Within B3LYP, AgVO₂(IO₃)₂ [Pccn] (remark: it relaxed far from the starting structure) is found to have a calculated band gap of 3.34 eV.

spinel FeCr2S4 [Fd-3m] was studied in r2SCAN0, where its calculated band gap equals 2.77 eV.

Within HSE06+D3, cubic SrGeO₃ is found to have a calculated band gap of 2.44 eV. Experiment gives it a band gap of 2.7 eV (cubic perovskite).

Within HSEsol, Cs₂AgVS₄ [Fddd] is found to have a calculated band gap of 2.42 eV.

Li₂SO₄·H₂O [P2₁] was studied in HSE06, where its calculated band gap equals 7.58 eV.

Within HSE06, Tl₂SnS₃ [C2/m] is found to have a calculated band gap of 1.70 eV. In the lab, Tl2SnS3 (C2/m) shows a band gap of 1.44 eV (indirect).

Cs2AgBiBr6 [Fm-3m] (on the r2SCAN+rVV10 structure) was studied in G₀W₀@r2SCAN, where its calculated band gap equals 2.62 eV. Measurements on it find a band gap of 2.19 eV (double perovskite).

Within rev-vdW-DF2, ZnCo2O4 [Fd-3m] is found to have a calculated band gap of 0.80 eV. When ZnCo2O4 (Fd-3m) is measured, the band gap is 1.3 eV (film, x-ray photoemission and absorption with optical spectroscopy).